Simulation summary

At the PW91 level, ordered Na0.5Li0.5TaO3 in No. 65 (remark: doubtful: it includes the strain energy of another functional's geometry) shows a formation enthalpy of -2.67 eV per atom.
At the GGA-PBEsol level, Al7Te10 in R32 (-0.5% biaxial strain in the (10-10) plane) shows an E_strain of 0.280 meV/atom and an average in-plane stress (tensile positive) of -0.252 GPa.
According to GGA-PBEsol, Ti3Ag in No. 221 (remark: doubtful) has a ⟨vF⟩ of 1.695 10⁵ m/s.
According to rev-vdW-DF2, TaSn in No. 194 has a density of states within about 0.2 eV of the Fermi energy of 1.165 states/eV per atom and a ⟨vF⟩ of 2.945 10⁵ m/s.
At the LDA level, In2GaAlSbAs3 in Cm (-4.5% uniaxial strain along [100], other dimensions held) shows a theoretical Eg of 0.00 eV.
Measurements on CrPS4 (C2) find a volume of 20.16 Å³/atom (diffraction). According to rVV10, CrPS4 in No. 12 has a volume of 20.5 Å³/atom.
According to PET-OMAD-S (machine-learned potential), ordered Na0.5Li0.5ScS2 in No. 123 has an incompressibility of 76 GPa.
At the RPBE level, La2RuAlO6 in P4/mmm (at 3 GPa) shows a density of states within about 0.2 eV of the Fermi energy of 0.352 states/eV per atom.
Experiment gives Rb2CuCl4 (Cmce) a volume of 28.70 Å³/atom (diffraction). At the SevenNet-0 (machine-learned potential) level, Rb2CuCl4 in Cmce shows a volume of 29.7 Å³/atom.
According to rev-vdW-DF2, Al3B5N8 in No. 25 has a theoretical lowest direct bandgap of 3.411 eV.
At the BLYP level, ordered YIn0.5Ga0.5O3 in No. 187 (on the lattice of Sc2InGaO6) shows a theoretical lowest direct bandgap of 3.127 eV.
At the GGA-PBE level, Pb2SnHfO6 in No. 99 shows an electron band mass of 0.34 m₀.